Compound; Symmetry; System; Functional; Remark; Result; lab value
Rb2PdSi5S12; P4/n; (100) surface; r²SCAN; -; E_vac − E_VBM 4.9 eV; -
Ti47BeGe48; Pm, no. 6; -; r²SCAN; -; computed E_gap 0.0 eV; -
Ni5Sn; C2/m, no. 12; -; r²SCAN; -; E_f 0.0 eV per atom; -
Sr16Zr7TeO32; P1, no. 1; -; r²SCAN0; -; net magnetization 0.0 μ_B/atom; -
BeAlB3O7; C2221; -; HSE; -; net magnetization 0.0 μ_B/atom; -
V17S32; P-3m1; -; r²SCAN; -; volume 18 Å³ per atom; -
CuAl4P7; I41/a, no. 88; -; r²SCAN+rVV10, with faces that a learned potential relaxed and DFT didn't; -; E_f (5 nm NP, from slabs relaxed by MLIP, not DFT) -0.270 eV per atom; -
MnFe5Ir2; P4/mmm, no. 123; -; r²SCAN; -; volume 13 Å³ per atom; -
HfTi2N3; P63/mmc, no. 194; interstitial H (H(i)); r²SCAN; -; "E_b of one added H atom -0.57 eV; lattice volume expansion due to a single hydrogen interstitial 2.9 Å^3; change in the cell's net magnetic moment due to a single hydrogen interstitial 0.00 Bohr magnetons"; -
CoHPO3·H2O; Pmn21, no. 31; -; r²SCAN+U+rVV10; -; volume 11 Å³ per atom; CoPH3O4 (Pca21): volume = 10.02 Å³/atom (diffraction)
B6AsP5; C222, no. 21; (021)-oriented surface; r²SCAN; -; surface formation energy 2.2 J/m^2; -
Hf3Te2; I4/mmm; -; r²SCAN+rVV10; -; bulk elastic modulus 56 GPa; -
Mo13N24; P-6m2; (0001) surface; r²SCAN; -; surface formation energy 1.1 J/m^2; -
Zr3NbMoMnGe3; Immm, no. 71; -; r²SCAN; -; net magnetization 0.0 μ_B/atom; -
Sc2FeCo5B2; P4/mbm, no. 127; pair: Fe Sc; a learned potential, in random cells that it relaxed and DFT didn't; -; ordering energy from a machine-learning potential, with cells relaxed by the potential rather than by DFT 85 meV/atom; -
TaW3B4; Pm, no. 6; -; r²SCAN; -; E_f -0.5 eV per atom; -
Hf7AsO16; P1; -; r²SCAN; -; "shear elastic modulus 91 GPa; Young's modulus 237 GPa"; -
Sc2V3C4; I4/m, no. 87; (130)-oriented surface; r²SCAN; -; surface formation energy 1.9 J/m^2; -
MgSc8(SH)6S10; C2, no. 5; (001)-oriented surface; r²SCAN; -; E_vac − E_VBM 6.5 eV; -
Cs5As3O10; C2/c; -; DD-r²SCANH with spin-orbit coupling; -; E_g^dir − E_g (DD-r2SCANH) 0.00 eV; -
TiFeRuSi; F-43m, no. 216; (331)-oriented surface, spin-restricted; r²SCAN; may be polar; surface formation energy 3.1 J/m^2; -
CaB6; Pm-3m; -; r²SCAN; -; "density 2.46 g cm⁻³; atomization energy per atom 6.08 eV per atom; density of states at the Fermi level 0.015 per eV per atom"; density = 2.45 g/cm³
sodium amidoborane; Pbca, no. 61; -; r²SCAN+rVV10; -; volume 9 Å³ per atom; volume = 9.50 Å³/atom (173 K, diffraction)
Si15O8N14; Cmc21, no. 36; start: r²SCAN; G₀W₀@r²SCAN; -; "lowest direct r2SCAN+G0W0 bandgap 2.19 eV; lowest direct bandgap relative to the fundamental bandgap (one-shot GW from r2SCAN) 0.12 eV"; -